With r2SCAN+U+rVV10, we obtain for CaCu₂O₄ (I4₁/a) a bulk elastic modulus of 136 GPa.
With r2SCAN+rVV10, we obtain for Pd₃Te₂ (Cmcm) a ΔHf of -0.34 eV atom⁻¹.
With r²SCAN, we obtain for Ti3Ru4Si (P4/mmm) a net magnetization of 0.00 μ_B/atom.
Calculations on Sr₄Bi₂O (I4mm) with G0W0 from r2SCAN yield an onset of fast impact ionization (II) by conduction electrons in one-shot GW of 4.97 eV, a theoretical G₀W₀ QP energy gap taken as input to the ionization rates of 1.92 eV, an onset of fast hole impact ionization (II) in one-shot GW of 9.7 eV and an electron lifetime τ(Ec + 15 eV) from G_0W_0 of 0.40 fs.
With r²SCAN, we obtain for Zr8O3N4 (R-3m) a r2SCAN resistivity of a square wire of width 8 nm at 300 K of 73.9 μΩ·cm.
Measurements on Ga3AlN4 (alloy, P63mc) find a band gap of 3.95 eV (film, 106 nm, 300 K, spectroscopic ellipsometry). Calculations on Ga₃AlN₄ (Pm) with HSE06 yield a theoretical minimum direct band gap of 3.72 eV and a theoretical SOC-corrected band gap of 3.72 eV.
Calculations on Ca₃AgO₄ (Pm-3m) with r²SCAN yield a volume of 13.3 Å^3/atom.
With r²SCAN, we obtain for BaCaCoN2 (C2/m) a bulk elastic modulus of 58 GPa.